DFT results

## CSi₅ (I4̄m2)
PET-OMat-S (machine-learned potential) results
bulk modulus K: 109 GPa

## SnGe (Pmm2), -2% uniaxial strain along [010]
GFN1-xTB (tight binding) results
E(ε) − E(0): 1.935 meV per atom
uniaxial tensile stress (negative in compression): -1.169 GPa

## AlGaInSb₃ (P3m1)
DFT-PBEsol results
theoretical density: 5.177 g cm⁻³
average nearest-neighbor distance: 2.683 Å
lattice parameter a: 4.435 Å
unit cell dimension c: 10.86 Å
average distance from the Sb site to its 4 nearest neighbors: 2.717 Å

## TlMg₁₀As (Amm2)
DFT-PBEsol results
calculated bandgap: 0.0 eV

## NiCoRuSi₆ (I4mm)
MS2 results
calculated bandgap: 0.0 eV

## ordered In₀.₅Ga₀.₅P₀.₅As₀.₅ (Cm), +0.75% uniaxial strain along [010]
revPBE results
calculated direct gap Eg,dir: 0.546 eV

## SiO₂ (P2₁2₁2₁), +0.75% biaxial strain in the (100) plane
PET-OMAD-S (machine-learned potential) results
volume per atom: 15 A^3/atom
experimental value: unstrained SiO2 (P212121): volume = 15.57 Å³/atom (diffraction)

## AgAl (P213)
DFT-PBE results
density of states within about 0.2 eV of the Fermi energy: 0.247 states/eV per atom